First-principles data

Formula	Space group	System	Functional	Remark	Result	lab value
LaNiSiN	P4/nmm	(100) surface, 7.6 Å film	HSE	-	density of states within about 0.2 eV of the Fermi level 0.434 states/eV per atom	-
Hg2Cd3Te5	Imm2	(100) slab, 9.2 Å thin film	r²SCAN	-	electron affinity 3.98 eV	-
Rh3MnSc2	Cmmm	(100) slab, 6.5 Å thin film	r²SCAN	-	density of states within about 0.2 eV of the Fermi level 0.501 states/eV per atom; spin polarisation near the Fermi level -10.54 %; largest spin moment on one atom 4.374 μB	-
Al3CuZr3Ge2	P-62m	point defect v_Al^{×}, 27-atom simulation cell, with respect to the elemental phases	SevenNet-0 (machine-learned potential)	-	defect formation energy 1.19 eV	-
Ta4V3Rh	P4/mmm	Fe substituting for V (site 3 of 3), 1 in 12	GGA-PBEsol	-	density of states within about 0.4 eV of the Fermi level 0.997 states/eV per atom	-
Sn3Ti2S10	P-3m1	point defect v_S^{×} (site 2 of 5), simulation box of 45 atoms	LDA	-	calculated widest gap near the Fermi level 0.225 eV; calculated gap between filled and empty levels 0.225 eV	-
Ca4Bi6O13	Pm	Ba substituting for Ca, 1 in 8	HSE	-	calculated widest gap near the Fermi level 3.157 eV; calculated gap between filled and empty levels 3.157 eV	undoped Ca4Bi6O13 (Amm2): band gap = 2.82 eV (powder, diffuse reflectance)
Cs2Tl3I2Br3	C2/m	-	optB88-vdW	doubtful: it includes the strain energy of another functional's geometry	energy of mixing from Cs2Tl3I5 and Cs2Tl3Br5 in the C2/m structure 8.231 meV/atom	-
Ni2SrF6	P-31m	point defect Cu_Ni, 1/6 substitution	r²SCAN	-	net spin moment of the cell 11 μB; largest spin moment on one atom 1.756 μB	-
Al2AsSb	Pm	point defect Al_i^{×}, 24-atom simulation cell, with respect to the elemental phases	HSE	doubtful: it includes the strain energy of another functional's geometry	defect formation energy 2.92 eV	-
Pd4Mo	R-3m	(10-11) slab, 7.1 Å thin film	r²SCAN+D3(BJ)-ATM	doubtful	density of states within about 0.2 eV of the Fermi level 1.409 states/eV per atom	-
alpha-VIr	Cmmm	(100) surface, 5.8 Å film	r²SCAN	-	mean distance to the nearest neighbour 2.367 Å; distance between the film's outermost nuclei 4.963 Å; shortest distance between two atoms 2.240 Å	-
Bi4Sc5Se	I4/mmm	(110) slab, 11.7 Å thin film	HSE	-	calculated band gap 0.00 eV	-
zeta′-SnAu5	-	point defect Ta_Au (next to 10 Au and 2 Sn), 1/20 substitution	r²SCAN	-	lattice constant a 5.154 Å; lattice constant c 14.41 Å; mean distance from the doped site to its 12 nearest neighbours 2.923 Å; change in volume per atom 0.109 %	-
HgAg2GeTe2S2	C2	-	LDA	doubtful: it includes the strain energy of another functional's geometry	energy of mixing from Ag2HgGeTe4 and Ag2HgGeS4 in the I-4 structure 34.62 meV/atom	-
InCdPS	R3m	(11-20) slab, 8.3 Å thin film	HSE	-	mean distance to the nearest neighbour 2.501 Å; distance between the film's outermost nuclei 6.829 Å; shortest distance between two atoms 2.458 Å	-